Calculated properties

HSEsol gives an ordered MgS0.2Te0.8(100) slab (I-4m2, #119) (d_slab = 4.5 Å) (remark: doubtful: the cells may differ in a second way, such as a distortion that only some of them made, so their differences needn't come from the stated change) a calculated smallest direct gap of 3.096 eV.

HISS+SOC predicts that a 2D sheet of PbAt2 (P6_3mc, #186) (thickness of 2 layers) has a calculated smallest direct gap of 1.165 eV.

DFT-HSE06 gives a (100)-oriented surface of potassium cadmium arsenide KCdAs (P4/nmm, #129) (d_slab = 9.0 Å) a calculated smallest direct gap of 0.842 eV.

DFT-r2SCAN gives the (110) surface of LaYSc2O6 (Pmn21) (9.3 Å film) a calculated smallest direct gap of 3.716 eV.

MGGAC gives a (010)-oriented surface of rubidium selenide Rb2Se5 (C2/m, #12) (d_slab = 8.5 Å) a calculated smallest direct gap of 1.622 eV.

DFT-PBEsol predicts that A-type La2O3 has a calculated smallest direct gap of 3.868 eV. Experimentally, La2O3 (C-form, Ia-3) has an optical gap of 5.6 eV (film, onset of strong absorption, UV absorption edge).

HISS+SOC predicts that the (100) surface of Zn5SSe2Te2 (I-4m2) (6.1 Å film) has a calculated smallest direct gap of 2.639 eV.

DFT-HSE06 predicts that a γ-CuI(110) slab (F-43m, #216) (d_slab = 12.6 Å) has a calculated smallest direct gap of 2.910 eV. Experimentally, bulk CuI (F-43m) has a band gap of 3.0 eV.

PBE0@PBE predicts that a 2D sheet of 6H-PbI2 (layer number N = 1) has a calculated smallest direct gap of 4.309 eV. In experiments on PbI2 (R-3m), the band gap is 2.8 eV (film, 2 layers, scanning tunnelling spectroscopy).

DFT (LDA) predicts that a Sc4GeO8(100) slab (C2/m, #12) (d_slab = 10.1 Å) has a calculated smallest direct gap of 3.885 eV.

DFT-HSE06 gives an ordered Hg0.2Zn0.8S0.6Te0.4(010) slab (Cm, #8) (d_slab = 6.1 Å) a calculated smallest direct gap of 2.589 eV.

DFT-HSE06 predicts that the (001) surface of clinopyroxene CaZnGe2O6 (C2/c) (5.2 Å film) has a calculated smallest direct gap of 4.018 eV.

DFT-r2SCAN gives double perovskite Ca2ScSbO6 a calculated smallest direct gap of 4.798 eV.

DFT-HSE06 predicts that a (11-20)-oriented surface of lead tin sulfide Pb4SnS5 (R-3m, #166) (d_slab = 6.2 Å) has a calculated smallest direct gap of 0.889 eV.

HISS+SOC gives a 2D sheet of ordered In0.75Ga0.25Se (Cm, #8) (thickness of 2 layers) a calculated smallest direct gap of 2.150 eV and a directionally averaged hole effective mass (harmonic mean) of 6.543 m_e.

DFT-HSE06 predicts that a (100)-oriented surface of beryllium copper bromide BeCu2Br4 (I-42m, #121) (d_slab = 14.0 Å) has a calculated smallest direct gap of 3.836 eV.

r2SCAN+rVV10 predicts that a 2D sheet of PdPS (Pbcn, #60) (thickness of 2 layers) has a calculated smallest direct gap of 1.447 eV. In experiments on bulk PdPS (Pbcn), the optical gap is 1.38 eV (single crystal, 298 K, optical transmission).

sX-LDA gives the sodium lutetium selenide NaLuSe2 (R-3m, #166) a calculated smallest direct gap of 3.552 eV.

DFT-HSE06 predicts that the (11-20) surface of In3Al2P4Sb (R3m) (6.2 Å film) has a calculated smallest direct gap of 0.956 eV.

DFT (LDA) gives a (11-20)-oriented surface of magnesium lead fluoride Mg2PbF6 (P-31m, #162) (d_slab = 10.6 Å) a calculated smallest direct gap of 5.259 eV.

DFT-PBEsol gives a (110)-oriented slab of magnesium fluoride MgF2 (approx. thickness 10 Å, Br instead of the outermost F) a calculated smallest direct gap of 1.114 eV.

DFT-PBEsol gives the francium gold selenide FrAuSe (Cmcm, #63) a calculated smallest direct gap of 1.669 eV.

DFT-HSE06 gives Ag2SiS3 (Cmc2_1, #36) a calculated smallest direct gap of 2.845 eV and a directionally averaged hole effective mass (harmonic mean) of 0.837 m_e.

HSE06+D3 gives a sheet of Bi2In3SbTe9 (Cm) (2 layers) a calculated smallest direct gap of 0.956 eV.